DFT results

When LuAlO<sub>3</sub> (space group R32) is calculated with r2SCAN, the computed smallest direct gap is 4.987 eV.

We ran AM05 on KCo<sub>2</sub>Zn<sub>9</sub> (space group P6/mmm) and found that its density of states within about 0.4 eV of the Fermi level is 0.530 states/eV per atom.

When ordered Mg<sub>0.5</sub>Zn<sub>0.5</sub>Sc<sub>2</sub>O<sub>4</sub> (space group F-43m) is calculated with PW91, the formation energy is -3.25 eV per atom.

When MnCoPt<sub>3</sub>Ni<sub>3</sub> (space group P4mm) is calculated with PBEsol, the volume is 12.6 Å³ per atom.

We ran r2SCAN on CaTiO<sub>3</sub> (space group Pm-3m) (with the lattice vectors of SrTiO<sub>3</sub>) and found that its shear modulus (Hill average) is 104.2 GPa, its Young's modulus (Hill average) is 257.3 GPa, its elastic constant C11 is 307.7 GPa, its elastic constant C12 is 88.70 GPa and its elastic constant C44 is 100.8 GPa. Measurements on unstrained CaTiO3 (Pnma) find a shear modulus of 105.5 GPa (polycrystal, pulse-echo ultrasonics).

When NiB (space group Cmcm) is calculated with PBE, the volume is 8.1 Å³ per atom. In experiments on NiB (Cmcm), the volume is 8.02 Å³/atom (diffraction).

When NiAg<sub>3</sub> (space group Pnnm) is calculated with PBE, the computed band gap is 0.00 eV.

We ran PBEsol on A15 V<sub>3</sub>Pt and found that its lattice constant a is 4.754 Å, its density is 10.75 g/cm³ and its mean distance to the nearest neighbour is 2.447 Å. Measurements on V3Pt (Pm-3n) find a = 4.808 Å (cubic).

When PdNiSi<sub>4</sub> (space group R-3m) (at p = 2.5 GPa) is calculated with PBE, the volume is 14.8 Å³ per atom.

We ran LDA on Mg2GaAl3O8 (space group C2/m) and found that its mean electron effective mass is 0.33 electron masses.

We ran r2SCAN on ordered CdS<sub>0.1</sub>Se<sub>0.9</sub> (space group Cm) and found that its hole mass (harmonic mean over directions) is 0.249 m_e.

We ran AM05 on Cu3SbS4 (space group I-43m) and found that its lowest optical phonon at the zone centre (negative if imaginary) is -117.6 cm⁻¹.

We ran PBE on Ga<sub>3</sub>PAs<sub>2</sub> (space group P3m1) and found that its lattice constant a is 4.006 Å, its lattice constant c is 9.812 Å, its density is 4.748 g/cm³ and its mean distance to the nearest neighbour is 2.433 Å.

When HfZr2GeO8 (space group I-4) is calculated with PBEsol, the density is 7.201 g/cm³, the mean distance to the nearest neighbour is 1.939 Å, the lattice constant a is 4.988 Å, the lattice constant c is 10.41 Å and the mean distance from the Ge site to its 4 nearest neighbours is 1.785 Å.

When Re<sub>3</sub>N (space group P-6m2) (+3% isotropic strain within the (11-20) plane) is calculated with PBEsol (remark: doubtful: the k-mesh, or the interpolation on it, may be too coarse), the density of states within about 0.2 eV of the Fermi level is 0.470 states/eV per atom and the mean Fermi velocity is 5.696 10⁵ m/s.

When Pr<sub>3</sub>Fe<sub>6</sub>Ge<sub>2</sub> (space group Im-3m) is calculated with PBE (remark: 4f levels left out), the computed gap between filled and empty bands at the mesh's k-points, which can be wider than the band gap (0 if under 0.1 eV) is 0.00 eV.

We ran PET-OMat-S (machine-learned potential) on Y2Al5GaN8 (space group P4/mmm) and found that its formation energy is -0.96 eV per atom.

We ran optB88-vdW on W<sub>2</sub>MoS<sub>3</sub>Se<sub>3</sub> (space group Cm) (-1.5% isotropic strain within the (001) plane) and found that its energy relative to the unstrained cell is 6.974 meV/atom and its mean in-plane stress, positive in tension is -3.808 GPa.

We ran PW91 on Mg<sub>6</sub>LaPt (space group Amm2) (at p = 1.5 GPa) (remark: doubtful) and found that its density of states at the Fermi level is 0.649 states/eV per atom.

We ran PBE on CdF<sub>2</sub> (space group P4<sub>2</sub>/mnm) and found that its volume is 16.1 Å³ per atom. As measured, CdF2 (Fm-3m) has a volume of 13.03 Å³/atom (diffraction).

We ran PBEsol on ordered SnGe<sub>0.5</sub>Si<sub>1.5</sub>N<sub>4</sub> (space group Pm) and found that its shortest distance from Sn to its first shell of neighbours is 1.963 Å and its longest distance from Sn to its first shell of neighbours is 2.060 Å.

We ran HSE06@PBE on GaAlN2 (space group P3m1) (+1.5% biaxial strain in the (10-10) plane, other dimensions held) and found that its computed smallest direct gap is 3.618 eV.

We ran PBEsol on MgAlPO<sub>5</sub> (space group P2<sub>1</sub>/c) (+1.12% shear, axes [010] and [001]) and found that its computed band gap is 5.08 eV.

We ran r2SCAN on ordered InP<sub>0.4</sub>Sb<sub>0.6</sub> (space group Imm2) (uniaxial [010] strain of +2%) and found that its energy relative to the unstrained cell is 2.665 meV/atom and its uniaxial stress, positive in tension is 1.356 GPa.

We ran PET-OMAD-S (machine-learned potential) on ordered AlP<sub>0.75</sub>Sb<sub>0.25</sub> (space group Amm2) (remark: without LO-TO splitting) and found that its highest zone-center phonon frequency is 426 cm⁻¹.

When ordered MoSe<sub>1.5</sub>Te<sub>0.5</sub> (space group P3m1) (-1.2% isotropic strain within the (0001) plane) is calculated with PBE+D3(BJ) (remark: without LO-TO splitting), the highest zone-center phonon frequency is 346 cm⁻¹.

When PtNi<sub>5</sub> (space group P2/m) (uniaxial [010] strain of +2.25%) is calculated with TPSS, the density of states within about 0.2 eV of the Fermi level is 1.486 states/eV per atom, the spin polarisation near the Fermi level is -73.02 % and the largest spin moment on one atom is 0.732 μB.

We ran PBE0 on Li<sub>2</sub>CoCl<sub>4</sub> (space group Cmmm) and found that its largest spin moment on one atom is 2.658 μB. As measured, it has an ordered moment of 2.1 μB (for Co, 1.5 K, zero-field neutron powder diffraction).

When α-LiFeO2-type LiInO<sub>2</sub> is calculated with PBEsol (remark: without LO-TO splitting), the highest zone-center phonon frequency is 540 cm⁻¹.

When B<sub>2</sub>S<sub>2</sub>Te (space group I4<sub>1</sub>md) (at p = 4.5 GPa) is calculated with WC, the computed smallest direct gap is 1.751 eV.

We ran PBE on SiO2 (space group Fd-3m) (+3.6% uniaxial strain along [001]) and found that its energy relative to the unstrained cell is 5.287 meV/atom and its uniaxial stress, positive in tension is 2.933 GPa.

We ran r2SCAN+rVV10 on ordered Sn<sub>0.25</sub>Ge<sub>0.375</sub>Si<sub>0.375</sub> (space group Cm) (uniaxial [001] strain of +1.6%) and found that its computed band gap is 0.00 eV.